Q: What does HSE give for B1 MgO?
A: The computed E_gap is 6.2 eV.
When it is measured, the band gap is 7.5 eV (rocksalt, approximate value).

Task: estimate the GW (G0W0@PBE) result for BaMgC2O6 (space group R-3m) (started as R-3m).
Answer: computed E_gap 7.0 eV

Q: What does PBE0@PBE give for SiGe5 (space group P2_1, No. 4)?
A: The computed E_gap is 1.7 eV.

Q: What does GGA-PBEsol give for chalcopyrite AgGaTe2 (remark: doubtful: the gap is so narrow that the bands may be crossed or inverted)?
A: The computed E_gap is 0.1 eV.
Experiment gives it a band gap of 1.32 eV (chalcopyrite, 300 K).

Q: What does PBE0@PBE give for beta-Ge3N4 (space group P63/m) (+1.5% biaxial strain in the (0001) plane, other dimensions held)?
A: The computed E_gap is 3.8 eV.

Task: estimate the r²SCAN result for matlockite-type BaFI (space group P4/nmm, No. 129).
Answer: computed E_gap 4.5 eV

Q: What does GW (G0W0@PBE) give for ordered AlP0.5As0.5 (space group R3m, No. 160) (-1.5% uniaxial strain along [0001])?
A: The computed E_gap is 2.0 eV.

Task: estimate the GGA-PBE result for MgHg (space group R-3m).
Answer: computed E_gap 0.0 eV
When MgHg (B2, CsCl type, Pm-3m) is measured, the band gap is 0 eV (a metal, no gap).

Task: estimate the r²SCAN result for the sodium lanthanum zirconium oxide NaLaZr2O6 (space group P4/mmm, No. 123) (on the lattice of NaLaTi2O6).
Answer: computed E_gap 4.0 eV

Q: What does GGA-PBEsol give for ZnPbSSe (space group R3m)?
A: The computed E_gap is 0.0 eV.

Task: estimate the LDA result for ordered In0.5Ga0.5P (space group P3m1, No. 156) (+0.8% biaxial strain in the (0001) plane).
Answer: computed E_gap 0.3 eV
Measurements on unstrained In0.5Ga0.5P (alloy, F-43m) find a band gap of 1.85 eV (direct).

Q: What does LDA give for wurtzite AlP (space group P6_3mc, No. 186)?
A: The computed E_gap is 1.8 eV.
In the lab, AlP (adamantine, F-43m) shows a band gap of 2.41 eV (300 K).

Task: estimate the r²SCAN result for ZrSnS3Se (space group P3m1, No. 156) (-3.6% biaxial strain in the (0001) plane).
Answer: computed E_gap 0.2 eV

Task: estimate the rev-vdW-DF2 result for GaP2N3 (space group Cmcm, No. 63).
Answer: computed E_gap 0.0 eV

Q: What does r²SCAN give for CoPt3Si4 (space group Pm) (+4.5% shear strain between [010] and [001])?
A: The computed E_gap is 0.0 eV.

Task: estimate the PBEsol+D3(BJ) result for Cd2AsCl (space group R3m, No. 160).
Answer: computed E_gap 0.0 eV

Task: estimate the GGA-PBEsol result for the tantalum niobium molybdenum phosphide Ta2NbMoP4 (space group Pm, No. 6).
Answer: computed E_gap 0.0 eV

Task: estimate the HSE06@PBE result for the tin platinum sulfide SnPtS4 (space group P2/m, No. 10).
Answer: computed E_gap 1.3 eV

Q: What does rev-vdW-DF2 give for SnSi5C4Ge2 (space group P3m1, No. 156) (+1% biaxial strain in the (10-10) plane)?
A: The computed E_gap is 0.0 eV.

Q: What does HSE06@PBE give for the strontium hafnium sulfide SrHfS3 (space group P4mm, No. 99)?
A: The computed E_gap is 1.6 eV.

Task: estimate the GGA-PBE result for the cadmium selenide CdSe2 (space group Pa-3, No. 205) (on the lattice of CuSe2).
Answer: computed E_gap 0.0 eV

Task: estimate the HSE result for InTaAs2Cl2 (space group Pm, No. 6).
Answer: computed E_gap 0.0 eV

Q: What does PBE0@PBE give for ordered In0.5Ga0.5N (space group P3m1, No. 156)?
A: The computed E_gap is 2.0 eV.
Measurements on In0.5Ga0.5N (alloy, wurtzite, P63mc) find a band gap of 1.75 eV (film, 295 K, optical absorption).

Task: estimate the PBEsol+D3(BJ) result for ordered Sb2S0.5Te2.5 (space group Pm, No. 6) (+3% uniaxial strain along [001], other dimensions held).
Answer: computed E_gap 0.3 eV